DFT results

## ordered Si0.125Ge0.875 [P-4m2]
DFT-PBEsol results
volume: 22.6 Å³/atom

## 2H-WTe2
DFT-HSE06 results
onset of strong absorption (10 per μm): 1.724 eV
reflectance at 589 nm: 40.83 %
refractive index at 589 nm: 4.349
extinction coefficient at 589 nm: 0.886
refractive index at 193 nm: 1.609
extinction coefficient at 193 nm: 2.522

## Sr3Zn4Si2 [C2/m]
DFT-r2SCAN results
volume: 24.2 Å³/atom

## ScMn2 [Fd-3m]
DFT-PBEsol results
remark: doubtful
net magnetic moment: 0.10 μB/atom

## HfTa2Te6 [C2/m], under an applied pressure of 2 GPa
r2SCAN+D3(BJ) results
lattice constant a: 14.63 Å
lattice constant b: 3.720 Å
lattice constant c: 9.296 Å
density: 9.083 g/cm³
mean distance to the nearest neighbour: 2.780 Å
shortest distance from Hf to its first shell of neighbours: 2.813 Å

## OsP [Pnma]
SevenNet-0 (machine-learned potential) results
formation energy: -0.42 eV/atom

## Mn2Co3Pt4Ni3 [P2/m]
DFT-r2SCAN results
net magnetic moment: 1.39 μB/atom

## HfTi2Te6 [P-31c]
DFT (LDA) results
remark: doubtful: it includes the strain energy of another functional's geometry
formation energy: -0.73 eV/atom

## HfSn2PtS8 [P3m1]
DFT (LDA) results
volume: 20.6 Å³/atom

## W2Mo2Ni [P1], +1.5% isotropic strain within the (001) plane
EAM (force field) results
volume: 15.4 Å³/atom

## Cr3Os [Pm-3n]
SCAN results
remark: doubtful: the average over energy may be far from the value at the Fermi level itself, and can even change the other way
density of states within about 0.2 eV of the Fermi level: 1.126 states/eV per atom

## LaCu2Ga2 [P4/nmm]
DFT-r2SCAN results
density of states within about 0.2 eV of the Fermi level: 0.576 states/eV per atom

## Ta2W3 [I4/mmm]
PET-OMat-S (machine-learned potential) results
formation energy: -0.11 eV/atom

## K4Au2PBi [Amm2]
DFT-PBEsol results
mean electron effective mass: 0.33 m_e

## ordered Mg0.125Cd0.75Zn0.125S [P-42m], under an applied pressure of 4 GPa
evGW0@r2SCAN results
calculated band gap: 2.84 eV

## Au2CO3 [P21/m]
HSEsol results
calculated band gap: 1.40 eV

## C30H18 [P21/c], under an applied pressure of 2 GPa
r2SCAN+D3(BJ) results
volume: 8.2 Å³/atom
observed: C30H18 (P21/c) at ambient pressure: volume = 9.30 Å³/atom (100 K, diffraction)

## C2H5N3O3 [Cc]
rVV10 results
volume: 8.3 Å³/atom
observed: volume = 8.42 Å³/atom (77 K, diffraction)

## CaGa2SiO6 [Cc]
SevenNet-l3i5 (machine-learned potential) results
volume: 11.6 Å³/atom

## LiTaO3 [Pm-3m]
LDA (VWN) results
remark: doubtful
mean electron effective mass: 0.39 m_e

## Be4OsGe [F-43m]
HSEsol results
calculated band gap: 0.00 eV

## V2NbGa2 [P4/mbm], -1.6% strain applied along the [110] axis
DFT-r2SCAN results
density of states within about 0.2 eV of the Fermi level: 0.469 states/eV per atom
energy relative to the unstrained cell: 3.017 meV/atom
uniaxial stress, positive in tension: -4.082 GPa

## MoCoPt2 [Pmm2], spins up-down-up-down
AM05 results
net magnetic moment: 0.00 μB/atom

## Nb4Mo2Si3Ge [Immm]
vdW-DF3-opt2 results
remark: doubtful: it includes the strain energy of another functional's geometry
formation energy: -0.48 eV/atom